First-principles data

orthorhombic Au3Ho [Pmmn, no. 59] was studied in BLYP, where its cell parameter a equals 5.129 Å, its cell parameter along the b axis equals 6.511 Å and its c lattice constant equals 5.168 Å. As measured, it has a = 4.966, b = 6.06, c = 5.086 Å (diffraction, on the paper's own axes).
Within revPBE, magnesite (MgCO3) [R-3c] is found to have a heat of formation of -1.9 eV atom⁻¹. When it is measured, the formation enthalpy is -265 kcal/mol (298 K).
Within DFT (PBEsol), monoclinic InCdCsTe3 [C2/c, no. 15] is found to have a heat of formation of -0.6 eV atom⁻¹.
Within DFT (LDA), cubic Os4EuSb12 [Im-3, no. 204] is found to have a cell parameter a of 9.251 Å. Measurements on it find a = 9.319 Å (filled skutterudite).